DFT results

formula	symmetry	system	functional	result	observed
Sn2GeSiO8	Imm2, #44	-3.6% biaxial strain in (001), no Poisson relaxation	WC	theoretical E_gap 1.75 eV	-
MoSnS2Se2	P3m1, #156	-	PBE0	theoretical E_gap 0.00 eV	-
NaLaTa2O6	P4/mmm	-2% biaxial strain in the (110) plane	DFT (PBEsol)	N(E) within ~0.2 eV of EF 0.250 states/eV per atom; strain-induced change in total energy 11.34 meV per atom; mean in-plane stress σ∥ (positive = tensile) -7.088 GPa	-
SnSi3O8	C2	-	PBE+D3	theoretical minimum direct band gap 3.379 eV	-
calcite-type ScBO3	R-3c	at 1.5 GPa	DFT (PBE)	ε(0) 14.7	-
CdF2 (cadmium(II) fluoride)	P42/mnm, #136	-	PBE0@PBE	theoretical E_gap 5.65 eV	CdF2 (Fm-3m): band gap 7.8 eV (an indirect gap, at an unstated temperature)
PbGeBr2I2	R-3m	on the lattice of PbGeCl2I2	optB88-vdW	theoretical minimum direct band gap 1.270 eV	-
Si7C6Ge	Imm2, #44	-	DFT (PBE)	maximum distance from C to its first-shell neighbors 1.993 Å	-
CsO3Cl	Pmn21, #31	+3% equibiaxial strain in (100)	DFT-LDA	strain-induced change in total energy 4.593 meV per atom; mean in-plane stress σ∥ (positive = tensile) 1.316 GPa	-
InGa3TeSe3	P3m1	-0.75% biaxial strain in the (0001) plane	r2SCAN+rVV10	strain-induced change in total energy 1.024 meV per atom; mean in-plane stress σ∥ (positive = tensile) -0.814 GPa	-
In2SeS	P-6m2, #187	-	LDA (VWN)	theoretical minimum direct band gap 0.307 eV	-
HfZr2TiO8	I-42m, #121	-2% equibiaxial strain in (110)	r2SCAN meta-GGA	mean atomic volume 10.8 Å³/atom	-